Y3ScSb4 in Pm-3m by DFT-PBEsol -> density 5.984 g cm⁻³, average nearest-neighbor distance 3.026 Å, length of lattice vector a 6.052 Å, Y–neighbour distance averaged over the 6 closest atoms 3.026 Å, Sc–neighbour distance averaged over the 6 closest atoms 3.026 Å
L12 LuPt3 in Pm-3m by DFT-PBEsol -> density 19.34 g cm⁻³, average nearest-neighbor distance 2.847 Å, length of lattice vector a 4.027 Å, ⟨dNN⟩ (Lu site, 12-fold coordination) 2.847 Å [observed: a = 4.027 Å (X-ray powder diffraction)]
H-phase Ti2AlC by DFT-PBEsol -> density 4.107 g cm⁻³, average nearest-neighbor distance 2.285 Å, length of lattice vector a 3.038 Å, c-axis lattice parameter 13.63 Å, ⟨dNN⟩ (Ti site, 3-fold coordination) 2.090 Å [observed: density = 4.1 g/cm³ (211 MAX phase), a = 3.04, c = 13.6 Å (MAX phase)]
Zr in Fm-3m by DFT-PBEsol -> density 6.816 g cm⁻³, average nearest-neighbor distance 3.156 Å, length of lattice vector a 4.463 Å, ⟨dNN⟩ (Zr site, 12-fold coordination) 3.156 Å [observed: Zr (P63/mmc): density = 6490 kg/m³, or 6.49 g/cm³ (343 K)]
rock salt CdS by DFT-PBEsol -> density 6.125 g cm⁻³, average nearest-neighbor distance 2.696 Å, length of lattice vector a 5.391 Å, shortest Cd nearest-neighbor distance 2.696 Å [observed: a = 5.464 Å (powder); CdS (hexagonal, P63mc): density = 4.83 g/cm³ (293 K)]
Sr in Fm-3m by DFT-PBEsol -> density 2.805 g cm⁻³, average nearest-neighbor distance 4.186 Å, length of lattice vector a 5.920 Å, ⟨dNN⟩ (Sr site, 12-fold coordination) 4.186 Å [observed: density = 2.6 g/cm³ (α, 300 K), a = 6.08 Å (fcc)]
wurtzite HgSe in P63mc by DFT-PBEsol -> density 7.991 g cm⁻³, average nearest-neighbor distance 2.660 Å, length of lattice vector a 4.346 Å, c-axis lattice parameter 7.104 Å, ⟨dNN⟩ (Hg site, 4-fold coordination) 2.662 Å [observed: HgSe (F-43m): density = 8.25 g/cm³ (300 K)]
TiWTaC in P-6m2 by DFT (r2SCAN) -> density 12.50 g cm⁻³, average nearest-neighbor distance 2.320 Å, length of lattice vector a 2.971 Å, c-axis lattice parameter 14.76 Å, ⟨dNN⟩ (Ta site, 12-fold coordination) 2.989 Å